1. D022 VPd3 [I4/mmm], +2% biaxial strain in the (001) plane: HISS (remark: doubtful: the cell isn't fully relaxed) cell volume per atom 15.5 A^3/atom [lab value: unstrained VPd3 (I4/mmm): volume = 14.34 Å³/atom (diffraction)]
2. TiRu4Pt [F-43m]: PBEsol+DMFT calculated band gap 0.00 eV
3. Au3AsSe4 [P-43m]: r²SCAN+D3(BJ) average DOS within approximately ±0.2 eV of the Fermi level 0.537 states/eV per atom
4. NiS2 [P-3m1]: LDA (remark: doubtful: it relaxed to a cell whose proportions differ from the given one's by over 8%) average DOS within approximately ±0.2 eV of the Fermi level 0.461 states/eV per atom, average band velocity magnitude at E_F 4.802 10⁵ m/s